First-principles data

Crystal  Space group  System  Theory  Remark  Result  observed
trigonal gold indium oxide AuInO₂  #156  -  DFT-PBE  doubtful: it includes the strain energy of another functional's geometry  formation energy -0.40 eV per atom  -
Sr2ZrSnO6  I4/m  -  SevenNet-0 (machine-learned potential)  -  volume 14.1 Å³ per atom  -
hexagonal intermetallic Hf₂Mn₃CuBi₃  #193  -  DFT-PBE  -  largest spin moment on one atom 3.480 μB  -
monoclinic Al₄P₃As  #8  -  DFT-PBE  -  density 2.663 g/cm³; mean distance to the nearest neighbour 2.393 Å; lattice constant a 13.04 Å; lattice constant b 3.934 Å; lattice constant c 6.809 Å; β of the conventional cell 100.0 °  -
Au (gold)  -  -  DFT (LDA)  -  volume 16.9 Å³ per atom  volume = 16.88 Å³/atom (293 K, diffraction)
4H-germanium carbide  #186  -  DFT-PBEsol  -  static dielectric constant 11.0  -
hexagonal intermetallic HfMn₂  #194  -2% isotropic strain within the (112̄0) plane  LAK  -  density of states within about 0.4 eV of the Fermi level 1.067 states/eV per atom  -
cubic hafnium platinum germanide Hf₄Pt₇Ge₆  #229  -  PET-OMat-S (machine-learned potential)  -  formation energy -0.64 eV per atom  -